Computed values

CuAu-ordered copper indium sulfide, ε_biax = +1.6% in the (001) plane / DFT (LDA) / volume 20.3 Å³ per atom; vs experimental value: unstrained CuInS2 (I-42d): volume = 21.20 Å³/atom (diffraction)
HfSSe5V2 (#156), same cell size and shape as HfZr2SSe5 / TASK / magnetic moment 0.24 μB per atom
C2HfTa (#12) / rVV10 / density of states within about 0.4 eV of the Fermi level 0.272 states/eV per atom
Sr2RhPt3Si4 (P-4m2) / PET-OMat-S (machine-learned potential) / formation energy -0.91 eV per atom
Al3Co4W (#139) / PET-OMat-S (machine-learned potential) / elastic constant C44 120.6 GPa / Poisson's ratio (Hill average) 0.283 / longitudinal speed of sound in a polycrystal 6.021 km/s / transverse speed of sound in a polycrystal 3.312 km/s / elastic Debye temperature 476.3 K
C6CuF5 (#63) / HSE06+D3 / electron effective mass 1.56 electron masses
Cd2Hg2STe3 (P3m1), +1% biaxial strain in the (0001) plane, other dimensions held / DFT-PBEsol / energy relative to the unstrained cell 1.917 meV/atom / mean in-plane stress, positive in tension 0.940 GPa
NbRu5CoAl5 (I-4m2) / rev-vdW-DF2 (remark: doubtful: it includes the strain energy of another functional's geometry) / formation energy -0.62 eV per atom
BeLi2SiTe4 (#1) / DFT-PBEsol / volume 28.2 Å³ per atom
InRhU (#189), ε_biax = +0.5% in the (0001) plane / DFT-r2SCAN / density of states within about 0.2 eV of the Fermi level 1.169 states/eV per atom / spin polarisation near the Fermi level 38.71 % / largest spin moment on one atom 2.273 μB
CoPtTi6 (#139), ε_biax = -2% in the (001) plane / MACE-MPA-0 (machine-learned potential) / volume 15.7 Å³ per atom
AuCo2Hf2 (#127) / DFT-PBEsol / bulk modulus 180 GPa
Mg5CoS6 (C2/m) / optB88-vdW+SOC / magnetic moment 0.24 μB per atom
Rh8V (#139) / HISS / calculated band gap 0.00 eV
carbon dioxide (CO2) (#60), under 4.5 GPa pressure / DFT (LDA) / volume 10.4 Å³ per atom; vs experimental value: CO2 (Pa-3) at ambient pressure: volume = 14.82 Å³/atom (150 K, diffraction)
InSSc2 (#166), under uniaxial strain of +3% in the [1-100] direction / PET-MAD-S 1.6 (machine-learned potential) / energy relative to the unstrained cell 5.358 meV/atom / uniaxial stress, positive in tension 2.593 GPa
Ba4AsO6 (R-3c) / DFT-HSE06 / formation energy -2.18 eV per atom
Ir4ReRu (#10) / PET-OMat-S (machine-learned potential) / volume 14.5 Å³ per atom
CsI5Rb4 (#71) / DFT-PBEsol / volume 50.1 Å³ per atom
BiDy2O2 (#139), under 5 GPa pressure / DFT-HSE06 / largest spin moment on one atom 4.925 μB
Cu2GeSb2SiZr2 (#115) / PET-OMat-S (machine-learned potential) (remark: without LO-TO splitting) / highest zone-center phonon 278 cm⁻¹
LaCoZn3 (Pm-3m) / AM05 / density of states within about 0.2 eV of the Fermi level 0.810 states/eV per atom / largest spin moment on one atom 0.000 μB
CoFe5GeMn (#10), ε_biax = +3% in the (100) plane / DFT-r2SCAN / longest distance from Mn to its first shell of neighbours 2.980 Å / strain normal to the (100) plane -1.201 %
Al2Ga2NSb3 (#156) / DFT-HSE06 / calculated band gap 0.00 eV